We ran DFT-LDA on CoNi2Si3 [P4/mmm] (remark: doubtful: it includes the strain energy of another functional's geometry) and found that its energy of formation is -0.44 eV per atom.
We ran DFT (PBEsol) on orthorhombic CuNaSe [Cmme] (+2% biaxial strain in the (001) plane, other dimensions held) and found that its onset of strong absorption (10 per μm) is 2.817 eV, its reflectance at 589 nm is 21.35 %, its refractive index at 589 nm is 2.718, its extinction coefficient at 589 nm is 0.020, its refractive index at 193 nm is 1.460 and its extinction coefficient at 193 nm is 1.367.
We ran r2SCAN+D3(BJ) on triclinic C$_7$H$_5$Br$_2$NO$_2$ [P$\bar{1}$] and found that its lattice constant a is 4.287 Å, its lattice constant b is 8.677 Å, its lattice constant c is 11.72 Å, its density is 2.393 g/cm³, its mean distance to the nearest neighbour is 1.238 Å and its shortest distance from H to its first shell of neighbours is 0.978 Å. As measured, it has a = 4.259, b = 8.674, c = 12.083 Å (single crystal, 293 K, single-crystal X-ray diffraction, on the paper's own axes).
When orthorhombic AlCo$_5$MoPt [Amm2] is calculated with DFT (PBEsol), the lattice constant a is 4.056 Å, the lattice constant b is 5.249 Å, the lattice constant c is 8.788 Å, the density is 10.88 g/cm³ and the mean distance to the nearest neighbour is 2.489 Å.